We ran MACE-MPA-0 (machine-learned potential) on Ni4Co3RuGe4 (space group P3m1, trigonal) and found that its C11 is 245.7 GPa, its C12 is 197.3 GPa, its C13 is 113.0 GPa, its C33 is 253.6 GPa and its C44 is 28.66 GPa.
When Ag4In4S6TeSe (space group P1) is calculated with MS0 (remark: doubtful: it includes the strain energy of another functional's geometry), the formation energy from the elements is -0.41 eV per atom.
When Cu2CoAl4 (space group P4/mmm) is calculated with WC, the calculated energy gap is 0.00 eV.
We ran DFT-r2SCAN on WCuO3F2 (space group P21/m, monoclinic) (under 16 GPa) and found that its magnetic moment is 0.14 μB per atom.
We ran mBJ on MgCd4Se5 (space group I-4, tetragonal) and found that its electron effective mass m* is 0.20 m_e.
When Ni14PtFe (space group Amm2, orthorhombic) (-1.5% isotropic strain within the (100) plane) is calculated with DFT-r2SCAN, the DOS within ~0.4 eV of EF is 1.032 states/eV per atom, the spin polarization P close to the Fermi level is -73.34 %, the largest local magnetic moment (spin contribution) is 3.169 Bohr magnetons, the strain energy is 7.518 meV per atom and the mean in-plane stress σ∥ (positive = tensile) is -7.384 GPa.
When AlBNAs (space group P3m1) is calculated with HLE17, the DOS within ~0.4 eV of EF is 0.156 states/eV per atom.
We ran WC on CsCl-type calcia (under 2 GPa) and found that its calculated Eg (direct) is 3.002 eV. Experiment gives CaO (Fm-3m) at ambient pressure a smallest direct gap of 7.08 eV (assigned to Γ though others put the least direct gap at X, at an unstated temperature).